Simulation summary

[PBEsol] niobium nitride (NbN) (Fm-3m, no. 225): avg. Fermi velocity v_F = 9.002 10⁵ m/s, arithmetic mean of the Voigt and Reuss shear moduli = 136.8 GPa, aggregate Young's modulus Y (VRH) = 361.2 GPa, ΔE (vs. P63/mmc phase) = 151.2 meV per atom, isotropic Poisson ratio (VRH) = 0.321, longitudinal sound velocity v_l (polycrystalline) = 7.825 km/s [observed: shear modulus = 165 GPa (Voigt average of elastic constants measured by neutron scattering), Young's modulus = 360 GPa (cubic, 298 K), Poisson's ratio = 0.26 (sound velocity); NbN (hexagonal epsilon-NbN, P63/mmc): longitudinal speed of sound = 8.77 km/s (ceramic, 300 K, ultrasonic interferometry)]